Simulation summary

We ran r2SCAN on orthorhombic In4Se3 (#58) and found that its electronic permittivity by r2SCAN is 12.97. We ran r2SCAN on tetragonal Mn2SbTe (#122) and found that its energy of formation is -0.2 eV/atom. When cubic Sr2CoTaO6 (#225) is calculated with r2SCAN, the energy above competing phases is -15 meV/atom. We ran HSE06 on Y2Zr2O7 (Fd-3m) and found that its calculated least direct gap is 4.46 eV. In the lab, CuInSe2 (I-42d) shows a volume of 24.26 Å³/atom (diffraction). When chalcopyrite CuInSe2 is calculated with r2SCAN+rVV10, the volume is 24 Å³/atom. We ran r2SCAN on triclinic Cs16Rb8La8H4OF42 (#1) and found that its shear modulus is 8 GPa and its Young's modulus is 23 GPa. We ran r2SCAN on the orthorhombic MnNi2Pt3 (112) surface (#47) and found that its surface energy is 1.9 J/m2. We ran HSE06 on Be3AlN3 (P63/mmc) and found that its calculated least direct gap is 6.89 eV. When the monoclinic CaGaGeN3 (001) surface (#9) is calculated with r2SCAN (remark: may be polar), the surface energy is 1.9 J/m2. When Rb3TlBi4Se8 (R-3m) is calculated with r2SCAN+rVV10, the net moment is 0.0 μB/atom. We ran r2SCAN on orthorhombic Ca5AlSiSb (#46) and found that its energy of formation is -0.7 eV/atom. When the (0001) surface of V3AuC2 (R-3m) is calculated with r2SCAN, the surface energy is 0.8 J/m2. When hexagonal LaPd3Pt2 (#191) is calculated with r2SCAN, the energy of formation is -0.7 eV/atom. We ran PBEsol on trigonal Ti4Cd4InB6 (#156) and found that its volume is 13 Å³/atom. Experimentally, GeO2 (rutile, P42/mnm) has a band gap of 4.68 eV (10 K, optical absorption). We ran G0W0 with spin-orbit coupling on orthorhombic GeO2 (#62) and found that its calculated band gap is 5.2 eV. We ran r2SCAN on rhombohedral AuAlO2 (#166) and found that its shear modulus is 77.7 GPa and its Young's modulus is 206 GPa. When tetragonal Ga2Sb4O9 (#114) is calculated with r2SCAN+rVV10, the density is 6.43 g/cm³, the energy above competing phases is 54 meV/atom and the cohesive energy is 4.45 eV/atom. When reedmergnerite (NaSi3BO8) is calculated with HSE06, the calculated least direct gap is 7.39 eV. When monoclinic LiMgZnBeScSe5 (#6) is calculated with r2SCAN, the energy of formation is -1.3 eV/atom. We ran LDA on the (20-21) surface of TaPd3 (P63/mmc) and found that its work function is 5.2 eV. When cubic Ni2Pd (#227) is calculated with r2SCAN, the density is 10.24 g/cm³, the energy above competing phases is 82 meV/atom, the cohesive energy is 4.38 eV/atom and the states at Fermi level is 1.37 per eV per atom. When BaY2S4 (Pnma) is calculated with r2SCAN+rVV10, the bulk modulus is 66 GPa. We ran r2SCAN on trigonal Dy2CF2 (#164) and found that its shear modulus is 78 GPa and its Young's modulus is 196 GPa. When the hexagonal HgZr4N3 (0001) surface (#194) is calculated with PBEsol, the work function is 4.0 eV.